Calculated properties

- Si$_3$C$_2$Ge (space group C222$_1$): PBE ΔE$_f$ 0.19 eV/atom
- pyrochlore Yb$_2$Ti$_2$O$_7$: PBEsol (remark: without LO-TO splitting) highest phonon wavenumber at q = 0 (without LO–TO splitting) 791 cm⁻¹
- Y2InGaN4 (space group R3m): PET-OMat-S+D3(BJ) (machine-learned potential) wavenumber of the lowest-lying optical phonon at the Brillouin zone centre (negative if imaginary) -52.08 cm⁻¹
- Pb$_2$LaNbO$_6$ (space group Pmm2): HSE06@PBE calculated band gap 2.90 eV
- MnPS3 (space group C2/m), +5.4% shear strain between [010] and [100]: PBE0 calculated direct band gap 3.551 eV, maximum spin magnetic moment on a single atom 4.443 μB [lab value: unstrained MnPS3 (monoclinic layered, antiferromagnetic, C2/m): ordered moment = 4.43 μB (for Mn, neutron powder diffraction); unstrained MnPS3 (monoclinic, C2/m): optical gap = 3.0 eV]
- Ir$_2$Cu (space group I4/mcm): LDA (VWN) near-Fermi-level density of states (DOS, window half-width ≈ 0.2 eV) 1.400 states/eV per atom
- RuS$_2$ (space group Pnnm): LDA (VWN) calculated band gap 0.76 eV [lab value: RuS2 (pyrite, Pa-3): band gap = 1.3 eV (indirect, approximate, optical absorption)]
- Pt$_3$Zn$_3$SnSb (space group Pmm2), +1.5% (100) biaxial strain: PBE cell parameter a 4.770 Å, b-axis length 6.237 Å, c-axis length 4.724 Å, theoretical density 12.07 g/cc, average distance from each atom to its closest neighbor 2.682 Å, shortest bond length from Sb to its first coordination sphere 2.703 Å
- Ti$_3$Pt$_3$Ge$_2$Si (space group P3m1), +0.5% (0001) biaxial strain: PBE ε$_⊥$ (normal to the (0001) plane) -0.371 %
- Al4PAs3 (space group Pmm2): MACE-MPA-0+D3(BJ) (machine-learned potential) mean atomic volume 22.1 Å3/atom
- Zr$_3$TiO$_8$ (space group Pmm2): r2SCAN calculated direct band gap 3.196 eV
- Li$_4$Rh$_2$CdPb (space group R3m): PBE ΔE$_f$ -0.26 eV/atom